SrCu2O4 in I41/a by DFT-PBEsol -> optical transition energy (median) 2.519 eV
Ta2Ir in I4/mmm by DFT (LDA) -> average DOS within approximately ±0.2 eV of the Fermi level 0.965 states/eV per atom, mean carrier speed at the Fermi energy 3.659 10⁵ m/s
Sn6GeSi3 in R3m, +3% biaxial strain in the (0001) plane by DFT-r2SCAN -> strain energy per atom 17.59 meV/atom, half-trace of the in-plane stress tensor (compression negative) 3.151 GPa
HfTi2Fe3Rh3Ga3 in Imm2 by PET-OMat-S (machine-learned potential) -> bulk modulus 189 GPa
Co2MnGa in P4/mmm, P4/mmm order with 67% unlike pairs by SOGGA -> computed band-gap energy 0.0 eV; vs measured: Co2MnGa (Fm-3m): band gap = 0 eV (a metal, no gap)
tetragonal Ag5Li3 in P4/mmm by DFT-PBEsol -> cell volume per atom 17 A^3/atom
rhombohedral YRu2NiGa4 in R-3m, in the YCo2NiGa4 lattice by DFT-PBEsol -> computed band-gap energy 0.0 eV
tetragonal SrCaFeGeO6 in P4/nmm by PBEsol+SOC -> average DOS within approximately ±0.4 eV of the Fermi level 0.221 states/eV per atom, maximum local spin moment 2.859 μB, largest orbital moment magnitude on any atom 0.028 μB, total-energy difference E − E(ordered F-43m) -30.39 meV/atom
trigonal HfZr2Se6 in P-31c by HSE12s -> computed direct gap E_g,dir 1.685 eV
orthorhombic VSnO4 in Pmn21 by DFT (LDA) -> maximum local spin moment 1.014 μB
hexagonal Mn4ZnGaN2 in P-6m2 by DFT-PBEsol -> average DOS within approximately ±0.2 eV of the Fermi level 0.633 states/eV per atom, spin polarization near E_F -38.99 %, maximum local spin moment 1.827 μB
orthorhombic NbPdSi in Pnma, (010) in-plane biaxial strain of +2.4% by HSEsol+SOC -> computed band-gap energy 0.0 eV
rhombohedral Bi3SbTe6 in R-3m, under an applied pressure of 6 GPa by PBE0-1/3 -> computed band-gap energy 1.2 eV
rhombohedral Ta2Co3Ir in R-3m by PET-OMat-S (machine-learned potential) (remark: without LO-TO splitting) -> highest-frequency Γ mode without LO–TO splitting 350 cm-1
Hf5TaAg2 in P-4m2, +2.4% uniaxial strain along [001], other dimensions held by DFT-PBEsol -> computed band-gap energy 0.0 eV
ScSCl in Pmmn by rev-vdW-DF2 -> formation energy per atom -2.2 eV per atom
orthorhombic Hf5C4O in Immm by DFT-PBEsol -> average DOS within approximately ±0.2 eV of the Fermi level 0.188 states/eV per atom, modulus of rigidity (Hill average) 182.5 GPa, Young's modulus (Voigt–Reuss–Hill average) 437.4 GPa, isotropic Poisson ratio (VRH) 0.199, speed of sound (longitudinal, polycrystalline) 6.090 km s⁻¹, aggregate shear-wave velocity V_S 3.735 km s⁻¹
cubic triiron silicide in Fm-3m, uniaxially strained by +2.4% along [001] by DFT-r2SCAN -> average DOS within approximately ±0.2 eV of the Fermi level 0.671 states/eV per atom, mean carrier speed at the Fermi energy 4.343 10⁵ m/s, spin polarization near E_F -47.51 %, maximum local spin moment 2.719 μB; vs measured: unstrained Fe3Si (DO3 ordered, Fm-3m): ordered moment = 1.35 μB (for Fe, polarized neutron diffraction)
Li2TlGaSe4 in Fmm2 by PET-OMAD-S (machine-learned potential) -> cell volume per atom 25 A^3/atom
orthorhombic PuRu2Si2 in Fmmm by PBEsol+SOC (remark: not the ground state) -> net magnetic moment μ 0.0 Bohr magnetons per atom
hexagonal LiNbTe2 in P63/mmc by PET-MAD-S 1.6 (machine-learned potential) -> elastic stiffness coefficient c44 33.54 GPa, isotropic Poisson ratio (VRH) 0.222, speed of sound (longitudinal, polycrystalline) 3.907 km s⁻¹, aggregate shear-wave velocity V_S 2.337 km s⁻¹, Debye temperature derived from elastic moduli 271.1 K
monoclinic C2N4O4Se3 in C2/c, in the C2N4O4S3 lattice by rVV10 -> orientationally averaged effective hole mass (harmonic average) 1.712 mₑ
C2N2Se3 in Pnma by DD-RSH-CAM -> computed direct gap E_g,dir 4.025 eV
orthorhombic Ca2Ir2Al in Immm by MACE-MPA-0 (machine-learned potential) -> bulk modulus 92 GPa